Computed values

| Compound | Space group | Case | Functional | Result | experiment |
|---|---|---|---|---|---|
| Mo11Zr5MnYO48 | Cm, #8 | - | r2SCAN+rVV10 | mass per unit volume 4.01 g/cc; formation energy with respect to competing phases 55 meV per atom; cohesive energy E_c 6.11 eV atom⁻¹ | - |
| VAlAc2O6 | I4/mmm, #139 | - | DFT-HSE06 | formation energy from the elements -3.3 eV atom⁻¹ | - |
| Mg2NBr | Pna21 | Li on Mg's site | the study of a defect (r2SCAN, against HSE06's band edges, with one trapped carrier's self-interaction removed) | E_f(defect) at E_F = (E_V + E_C)/2 for the most favorable chemical potentials 2.39 eV | - |
| Zr4C3N (01-18) surface | R-3m, #166 | - | DFT-r2SCAN | E_surf 1.7 J m⁻² | - |
| SnZn7Mg2PbTeO16 | C2221, #20 | - | DFT-r2SCAN | K_0 151 GPa | - |
| IrGa5Si3O15 | P21/m, #11 | - | DFT-HSE06 | theoretical smallest direct band-gap energy E_g,dir 2.97 eV; theoretical band-gap energy (incl. SOC) 2.72 eV; mass per unit volume 5.21 g/cc; formation energy with respect to competing phases 52 meV per atom | - |
| Sn2K2O3 | C2/m, #12 | - | DFT-r2SCAN | formation energy from the elements -1.6 eV atom⁻¹ | - |
| GaHgO2 | C2/m, #12 | - | r2SCANh | theoretical smallest direct band-gap energy E_g,dir 1.95 eV; theoretical band-gap energy (incl. SOC) 0.18 eV; mass per unit volume 9.02 g/cc; formation energy with respect to competing phases 159 meV per atom | - |
| NaW2O9As | P212121, #19 | N-for-O substitution (NO) | the study of a defect (r2SCAN, along one configuration coordinate) | HR factor of the defect 25.3 | - |
| Na2SnP2O8 | P-3, #147 | - | DFT-HSE06 | theoretical band gap E_g 5.8 eV | - |
| monoclinic gallium telluride | C2/m, #12 | - | DFT-HSE06 | theoretical smallest direct band-gap energy E_g,dir 1.70 eV; theoretical band-gap energy (incl. SOC) 1.62 eV | band gap 1.66 eV (layered, 300 K), band gap 1.65 eV (room-temperature photoluminescence peak) |
| PbSm2ZrO7 | P2/c | species: O2 | DFT-r2SCAN | ΔE for O2 release 1.55 eV per molecule; first-step weight loss due to O2 release 1.2 % | - |
| Ca2Ba3Ge3 | Cmcm, #63 | - | DFT-r2SCAN | K_0 28 GPa | - |
| Be31MgC16 | I-43m, #217 | H at an interstitial site (H_i) | r2SCAN+rVV10, against HSE06's band edges | formation energy of H_i⁺ at the VBM 1.90 eV | - |
| Ir2Pb3S3 (21-31) surface | R-3, #148 | - | r2SCAN+rVV10 | E_surf 1.0 J m⁻² | - |
| SnHf3N2 | P63/mmc, #194 | - | DFT-r2SCAN | K_0 189 GPa | - |
| HfGe2O6 | Pbcn, #60 | - | DFT-HSE06 | theoretical band gap E_g 4.9 eV | - |
| Na2B5C2N3 | C2221, #20 | - | DFT-HSE06 | theoretical band gap E_g 1.9 eV | - |
| Y5Si3 | I4/mcm, #140 | - | DFT-PBEsol | formation energy from the elements -0.7 eV atom⁻¹ | - |
| Ge2TeSe3 | C2 | - | r2SCAN+rVV10 | formation energy from the elements -0.2 eV atom⁻¹ | - |
| Cu4O5 | C2, #5 | - | r2SCAN+U+rVV10 | formation energy from the elements -0.6 eV atom⁻¹ | - |
| K2Co3Ga13 | Pmma | - | DFT-PBEsol | net magnetization 0.0 μB/atom | - |
| Ga2CoNb5 | I4/mcm, #140 | - | DFT-r2SCAN | net magnetization 0.0 μB/atom | - |
| HfGaSe3 | P-3m1, #164 | - | r2SCANh | mean atomic volume 26 Å³/atom | - |